Computed values

compound & space group & case & theory & result & expt. \\
\hline
HfTi3C4 & C2/m & - & GFN1-xTB (tight binding) & B0 227 GPa & - \\
Hf3Ti3N4O6 & Cm & -1.2% biaxial strain in the (001) plane & DFT-r2SCAN & unit-cell parameter a 9.968 angstrom; b lattice parameter 3.871 angstrom; unit cell dimension c 10.33 angstrom; D_calc 6.926 g/cc; average nearest-neighbor distance 1.963 angstrom; minimum first-shell distance around Hf 1.998 angstrom & - \\
LuYGa2O6 & Imm2 & - & DFT-PBEsol & E_f -2.73 eV/atom & - \\
cubic perovskite lead hafnate & - & at 4 GPa, started as Pmmm & PBEsol0 & calculated direct band gap 4.133 eV & PbHfO3 (perovskite, Pbam) at ambient pressure: band gap = 3.4 eV (optical measurement) \\